Computed values

In1 K1 S2 (space group P3m1)
functional: AM05
theoretical band-gap energy: 1.73 eV

Au1 Sc2 Zr2 (space group I4/mmm)
functional: HSE06
theoretical band-gap energy: 0.00 eV

F4 Nb1 Rb2 (space group I4/mmm), on the lattice of Cs2NbF4
functional: HSE06
theoretical band-gap energy: 0.00 eV

Ag1 Cu1 Te4 Tl2 (space group I-4)
functional: WC
theoretical band-gap energy: 0.00 eV

Li2 Ta3 (space group I4/mmm)
functional: HSE06
theoretical band-gap energy: 0.00 eV

ordered RhCd0.5Hg1.5 (space group Cmmm), -1.5% uniaxial strain along [010]
functional: HSE06
theoretical band-gap energy: 0.00 eV

Li1 O1 (space group P42/mnm), -3% biaxial strain in the (001) plane, other dimensions held
functional: PBEsol
theoretical band-gap energy: 3.13 eV
experimental value: unstrained Li1 O1 (P63/mmc): optical gap 3.0 eV (powder, 295 K, UV/Vis diffuse reflectance)

ordered ZnSe0.5S0.25Te0.25 (space group Cm)
functional: evGW0@r2SCAN
theoretical band-gap energy: 2.24 eV

Al2 Bi3 In2 P1 (space group P3m1), on the lattice of In2Al2PSb3
functional: CAM-B3LYP
theoretical band-gap energy: 1.69 eV

CuCd2AlSe4 (space group I-42m), on the lattice of CuZn2AlSe4
functional: MS0
theoretical band-gap energy: 1.42 eV

B1 Ga3 P6 Sb2 (space group Pmm2)
functional: HSE06
theoretical band-gap energy: 0.00 eV

ordered HgS0.375Se0.125Te0.5 (space group P3m1), on the lattice of Cd8S3SeTe4
functional: HSE06
theoretical band-gap energy: 0.00 eV